| Crystal | Space group | System | Method | Remark | Cell volume per atom [Å^3/atom] | experimental value |
|---|---|---|---|---|---|---|
| KScCd2F8 | Cm | - | WC | - | 18 | - |
| ZrV3N4 | Cmmm | - | PBE | not the ground state; doubtful | 10 | - |
| C3Si7 | Imm2 | - | SevenNet-0 (machine-learned potential) | - | 14 | - |
| Zn3As2 (trizinc diarsenide) | Pn-3m | at 3 GPa | PET-OMAD-S (machine-learned potential) | - | 19 | Zn3As2 (Pn-3m) at ambient pressure: volume = 19.61 Å³/atom (diffraction) |
| Na4TeO5 | P-1 | at 8 GPa | PET-OMat-S+D3(BJ) (machine-learned potential) | - | 11 | Na4TeO5 (P-1) at ambient pressure: volume = 11.88 Å³/atom (diffraction) |
| phenacite-type trigermanium tetranitride | - | started as P63 | revTPSS | - | 13 | - |
| ordered Sb2Se0.5S0.5 | P-3m1 | - | rev-vdW-DF2 | - | 28 | - |
| ordered ZnS0.5Se0.5 | F-43m | - | MACE-MPA-0 (machine-learned potential) | - | 22 | - |